Computed values

* calcium hafnium sulfide Ca₆HfS₈ [Fm3̄m, cubic], uniaxial [111] strain of -3%: DFT (r2SCAN) directionally averaged hole effective mass (harmonic mean) 0.648 m_e, E(ε) − E(0) 5.594 meV/atom, uniaxial stress σ (positive in tension) -2.380 GPa
* rubidium lithium mercury telluride RbLiHgTe₂ [I4̄m2, tetragonal]: DFT-LDA directionally averaged hole effective mass (harmonic mean) 0.149 m_e, Voigt–Reuss–Hill shear modulus 11.84 GPa, Hill Young's modulus EH 30.77 GPa, elastic tensor component C11 53.48 GPa, elastic tensor component C12 9.86 GPa
* C₉H₄BrN₃S₂ [P2₁/c, monoclinic]: mTASK directionally averaged hole effective mass (harmonic mean) 4.844 m_e
* BrI [Cmcm, orthorhombic], -3% (001) biaxial strain, out-of-plane dimension fixed: rev-vdW-DF2 (remark: doubtful: it relaxed to a cell whose proportions differ from the given one's by over 8%) directionally averaged hole effective mass (harmonic mean) 0.370 m_e, E(ε) − E(0) 5.911 meV/atom, mean biaxial stress (tension positive) -0.815 GPa
* Al5AgSeS7 [R3m]: DFT (PBEsol) directionally averaged hole effective mass (harmonic mean) 0.870 m_e
* magnesium yttrium oxide Mg₂Y₂O₅ [P6₃/mmc, hexagonal], in the unit cell of Mg₂Sc₂O₅: hybrid DFT (HSE06) (remark: doubtful) directionally averaged hole effective mass (harmonic mean) 1.924 m_e
* C₃H₁₂AlN [R3m, rhombohedral], at 2 GPa: HSE06+D3 (remark: doubtful) directionally averaged hole effective mass (harmonic mean) 2.941 m_e
* C3H9ClSi [P21/m], +3.6% shear strain between [001] and [010]: HSE06+D3 (remark: doubtful) directionally averaged hole effective mass (harmonic mean) 2.235 m_e
* CsPbBr3 [P4/mbm], +1.2% biaxial strain in the (001) plane: BEEF-vdW directionally averaged hole effective mass (harmonic mean) 0.245 m_e [lab value: unstrained CsPbBr3 (Pnma): hole mass 0.24 m_e (single crystal, angle-resolved photoelectron spectroscopy)]
* CdMg7S6Se2 [P3m1], +2% biaxial strain in the (0001) plane: DFT (PBEsol) directionally averaged hole effective mass (harmonic mean) 0.668 m_e, E(ε) − E(0) 5.363 meV/atom, mean biaxial stress (tension positive) 1.841 GPa
* C₁₈H₁₀F₃NO₆S₄ [P1̄, triclinic]: rVV10 directionally averaged hole effective mass (harmonic mean) 6.854 m_e
* cadmium zinc telluride CdZnTe₂ [Pna2₁, orthorhombic]: DFT (r2SCAN) directionally averaged hole effective mass (harmonic mean) 0.265 m_e
* Cu₂TeBr₆ [R3̄, rhombohedral]: rev-vdW-DF2 (remark: doubtful) directionally averaged hole effective mass (harmonic mean) 2.059 m_e
* tin arsenide Sn₃As₄ [P4̄3m, cubic]: PBEsol+D3 directionally averaged hole effective mass (harmonic mean) 0.337 m_e
* CIAs [Pmmn, orthorhombic]: DFT-LDA (remark: doubtful) directionally averaged hole effective mass (harmonic mean) 1.710 m_e
* Mg₂SeS [P4̄m2, tetragonal]: mBEEF (remark: doubtful) directionally averaged hole effective mass (harmonic mean) 0.742 m_e